First-principles data

According to r2SCAN meta-GGA, CuGeAs2 (space group I-42d) has a B0 of 76 GPa. According to r2SCAN meta-GGA, the (021) surface plane of Ti-Ta-Pt compound Ti2TaPt5 (space group Ibam) has a surface formation energy of 2.03 J m⁻². At the r2SCAN meta-GGA level, the (105) surface plane of Fe-Pt-Zn compound Fe4Pt5Zn (space group P4/mmm) (slab: large) shows a r2SCAN-calculated nitrogen adsorption energy ΔE_N of 0.04 eV, a r2SCAN-calculated oxygen adsorption energy ΔE_O of -0.30 eV and a r²SCAN adsorption energy difference ΔE_N* − ΔE_O* of 0.35 eV. At the r²SCAN+rVV10 level, the thallium titanium sulfide Tl2TiS3 (space group C2/c) shows a calculated density of 5.97 g/cm3, an E_compound − E_competing phases of 21 meV per atom and a cohesive energy of 4.12 eV atom⁻¹. At the r2SCAN meta-GGA level, interstitial gallium (Ga_i) in titanium gallium aluminum germanide Ti4Ga2AlGe5 (space group I-4m2) (remark: with one Al atom pushed out of its site) shows a relaxation volume Ω_rel of an interstitial gallium atom of 22.6 Å^3. At the DD-r²SCANH with spin-orbit coupling level, K2PtSe2 (space group Immm) shows a computed band gap of 2.40 eV. According to r2SCAN meta-GGA, NaPt4Si4 (space group I422) has an atomic volume of 17.7 A^3/atom. At the HSE06+D3 level, beta-GaS (space group P63/mmc) shows a computed band gap of 2.18 eV. Experiment gives GaS (P63/mmc) a band gap of 2.58 eV (2H beta layered hexagonal, 300 K, optical absorption). According to DD-r²SCANH with spin-orbit coupling, hexagonal GeO2 has a computed band gap of 7.50 eV. As measured, it has a band gap of 6.6 eV (hexagonal, quartz type). At the r2SCAN meta-GGA level, the (01-18) surface of Zr4CN3 (space group R-3m) shows a work function φ of 2.38 eV. At the r2SCAN meta-GGA level, the lithium vanadium oxide Li3V6O16 (space group Pm) shows an atomic volume of 10.9 A^3/atom. According to r2SCAN meta-GGA, the mercury cadmium chromium oxide Hg11Cd12CrO24 (space group Cm) (remark: the magnetic order is undecided) has a maximum magnetic moment on an individual atom of 2.45 Bohr magnetons, a μ_0M_s of 0.06 T and an energy advantage of parallel spin alignment over the best alternative arrangement of -1 meV per magnetic atom. At the HSE06 hybrid DFT level, the zirconium gallium carbide ZrGa8C7 (space group R-3m) shows a computed smallest direct gap of 1.48 eV, a bandgap calculated with spin–orbit coupling (SOC) of 0.39 eV, a calculated density of 6.17 g/cm3 and an E_compound − E_competing phases of 430 meV per atom. At the revTPSS level, the aluminum germanide AlGe (space group P-1) shows an atomic volume of 20.7 A^3/atom. According to HSE06 hybrid DFT, Y4GeTe4 (space group C2/m) has a computed smallest direct gap of 0.94 eV and a bandgap calculated with spin–orbit coupling (SOC) of 0.00 eV. According to r2SCAN meta-GGA, a (11-2)-oriented NbSi15B8P8 surface (space group C2) (remark: may be polar) has a surface formation energy of 1.60 J m⁻². According to an optimally tuned hybrid (PBE-based, with a spin-orbit correction), ordered CuGaTe0.5S1.5 (space group C2) has a computed Eg^dir − Eg (optimally tuned hybrid) of 0.00 eV. According to r2SCAN meta-GGA, Ta4GeB (space group P4/nbm) has a B0 of 234 GPa. According to r²SCAN+rVV10, the cesium lead chloride Cs4PbCl6 (space group R-3c) has a magnetic moment per atom of 0.00 μ_B/atom. According to r²SCAN+rVV10, the Li-Au-Sn compound Li6AuSn (space group R-3m) has a crystal elongation from the Wulff construction of 1.03, a flatness of the minimum-surface-energy crystal shape of 1, a mean surface energy of the equilibrium morphology of 0.675 J m⁻², a nanoparticle formation energy (size 5 nm) of -0.302 eV atom⁻¹ and an equilibrium crystal shape (ECS) sphericity Ψ of 0.93. At the r2SCAN meta-GGA level, LiNbO3-type PbZnO3 shows a calculated density of 8.69 g/cm3, an E_compound − E_competing phases of 10 meV per atom and a cohesive energy of 3.75 eV atom⁻¹. At the r2SCAN meta-GGA level, a (10-10)-oriented δ1-MoN surface (remark: on the Mo side of (10−10), next to Mo) shows a dissociative adsorption barrier of gas-phase CH4 (r2SCAN) of 0.70 eV, a DFT-r2SCAN energy of side-by-side CH4 dissociation products of -0.27 eV and a r²SCAN transition state energy for dissociative chemisorption of CH4 of 0.70 eV. According to HSE06 hybrid DFT, the mercury beryllium selenide Hg3BeSe4 (space group I-42m) has a computed band gap of 0.80 eV. According to r2SCAN meta-GGA, ordered W0.5Mo0.5C (space group Pmm2) has a calculated density of 12.15 g/cm3, an E_compound − E_competing phases of 1 meV per atom, a cohesive energy of 7.37 eV atom⁻¹ and a density of states at the Fermi level of 0.17 per eV per atom. At the r²SCAN+U level, the nickel aluminum tin oxide Ni16AlSn15O48 (space group R3) shows a calculated density of 6.62 g/cm3 and an E_compound − E_competing phases of 66 meV per atom. At the r²SCAN+rVV10 level, the (211) surface of Na2Sn2Se3 (space group I213) shows a surface formation energy of 0.42 J m⁻². At the r2SCAN meta-GGA level, the zinc indium gallium oxide ZnInGaO4 (space group Cmcm) shows a magnetic moment per atom of 0.00 μ_B/atom. According to DFT (PBEsol), the gallium titanium nitride Ga2Ti5N3 (space group R-3m) has a calculated density of 5.83 g/cm3, an E_compound − E_competing phases of 13 meV per atom and a density of states at the Fermi level of 0.55 per eV per atom. According to r2SCAN meta-GGA, the (110) surface plane of lanthanum copper silicide La16CuSi11 (space group P-4) has a surface formation energy of 0.96 J m⁻². According to r2SCAN meta-GGA, the (111) surface of Ti7WAl24 (space group P4/mmm) has a surface formation energy of 1.65 J m⁻². According to r²SCAN+rVV10, the Sr-Pd-Zn compound SrPd2Zn2 (space group I4/mmm) has a B0 of 84 GPa. According to r²SCAN with spin-orbit coupling, the copper mercury gallium telluride CuHg2GaTe4 (space group Pmn21) has a r2SCAN+SOC band gap of 0.12 eV.